Compound	Symmetry	System	Theory	Remark	Theoretical VBM–CBM gap [eV]	expt.
Ba2BiFeSe5	Pnma	-	HSE06	-	1.82	-
Ga16Ge8OS7	P1	treated as non-magnetic	r2SCANh	-	1.41	-
NbO(AsO4)	P4/n	-	r²SCAN	-	3.66	-
Cd3ZnO4	Pmn21	-	DD-r2SCANH with spin-orbit coupling	-	1.34	Cd3ZnO4 (alloy, Fm-3m): optical gap = 2.8 eV
Gd5Te7	C2/m	-	r²SCAN	-	0.00	-
Sn3WO6	C2/c	-	HSE06	-	1.91	-
RhSn6Ir3S6	R-3	-	HSE06	-	1.12	-
glaserite-type K3ScV2O8	-	-	r2SCAN+rVV10	-	3.51	-
BaAl2O(BO3)2	R32	-	HSE06	-	6.39	optical gap = 6.19 eV
BiMgCrO5	P21/c	-	HSE06	-	1.92	-
MgCd2SeS2	Cc	-	HSE06	-	2.71	-
Cs2Zn3SnP4	Ibam	-	HSE06	-	0.95	-
Zr7SnMo16O64	C2/m	-	HSE06	-	4.52	-
BaHfN2	P4/nmm	-	HSE06	-	2.28	band gap = 2.17 eV (polycrystal, optical absorption edge)
MoCrAl2B2	Amm2	-	r²SCAN	-	0.00	-
Ag2HgGeTe2S2	C2	-	G0W0 with spin-orbit coupling	-	0.73	-
low-pressure Mg3BN3	-	-	HSE06	-	2.59	-
fresnoite (Ba2TiSi2O8)	-	-	HSE06	-	5.85	-
MgCN2	R-3m	-	HSE06	-	5.05	-
Nb2Be17	R-3m	-	r²SCAN	-	0.00	band gap = 0 eV (rhombohedral, a metal, no gap)
TbBiCl6	Amm2	-	HSE06	4f levels left out	4.04	-
cubic CdIn2S4	-	-	HSE06	-	2.29	band gap = 2.3 eV (spinel)
Cr7RuN16	P-6m2	-	r²SCAN	-	0.00	-
chalcopyrite ZnSiP2	-	-	DD-r2SCANH with spin-orbit coupling	-	2.08	band gap = 2.2 eV (approximate value)